First-principles data

Ti2ZrMoTe8 (P2/m, no. 10) by r²SCAN+rVV10 (remark: not the ground state) -> calculated band gap 0.00 eV
NbWS4 (Cm, no. 8) by r²SCAN+rVV10 -> calculated band gap 0.00 eV
Y4AlSe2 (110) (Cmcm, no. 63), 7.6 Å thick layer by DFT (PBEsol) -> calculated band gap 0.00 eV
SrY4Se5 (C2/m, no. 12) by DFT (PBEsol) -> calculated band gap 0.00 eV
AgCo4MnTe5Se3 (Cm, no. 8) by hybrid DFT (HSE06) -> calculated band gap 0.00 eV
Ca2LaBiO6 (11-20) (R-3, no. 148), 6.0 Å thick layer by PBEsol+D3(BJ) -> calculated band gap 1.50 eV
FeCoSi (Pnma, no. 62) by hybrid DFT (HSE06) -> calculated band gap 0.00 eV
RbGdO2 (11-20) (R-3m, no. 166), 5.3 Å thick layer by DFT-LDA -> calculated band gap 1.25 eV
SrPt2Ge (P6_3/mmc, no. 194) by DFT (PBEsol) -> calculated band gap 0.00 eV
BaSr2Si3O9 (R3m) by r²SCANh -> calculated band gap 6.03 eV
CdAlCl4 (P-1, no. 2), nanosheet, 1L nanosheet by sX-LDA -> calculated band gap 3.48 eV
Ni2B (010) (Pnma, no. 62), 9.6 Å thick layer by optB86b-vdW -> calculated band gap 0.00 eV [experimental value: bulk Ni2B (I4/mcm): band gap = 0 eV (metallic, no gap)]
Zr2SeS3 (Pm) by LAK -> calculated band gap 1.14 eV
Hf4CoBi2 (101) (I4/mcm, no. 140), 11.5 Å thick layer by DFT (r2SCAN) -> calculated band gap 0.00 eV
Fe4Zn3 (101) (I4/mmm, no. 139), 8.6 Å thick layer by hybrid DFT (HSE06) -> calculated band gap 0.00 eV
Hf6GaP2 (P-62m, no. 189) by DFT (PBEsol) -> calculated band gap 0.00 eV
MgZn2O3 (C2221) by hybrid DFT (HSE06) -> calculated band gap 3.25 eV [experimental value: MgZn2O3 (alloy, P63mc): band gap = 3.99 eV (film, optical transmission)]
SrB2C2 (100) (P4/mbm, no. 127), 8.1 Å thick layer by HSEsol+SOC -> calculated band gap 1.33 eV
VSnPtSe6 (Cm), sheet, 2 layers by HSE06+D3(BJ) -> calculated band gap 0.21 eV
MgInAl (P4/nmm), (100) surface, 9.3 Å film by HSE12s -> calculated band gap 0.00 eV
EuI2 (100) (Pnma, no. 62), 12.1 Å thick layer by hybrid DFT (HSE06) -> calculated band gap 3.31 eV
Ti6Ga2C (Fm-3m), (111) surface, 9.4 Å film by PBEsol+DMFT -> calculated band gap 0.00 eV
SrCuBiSe3 (010) (P2_1/m, no. 11), 4.1 Å thick layer by HISS+SOC -> calculated band gap 2.10 eV
Hf4C2AsTe (11-20) (P-6m2, no. 187), 8.6 Å thick layer by HSE12s -> calculated band gap 0.00 eV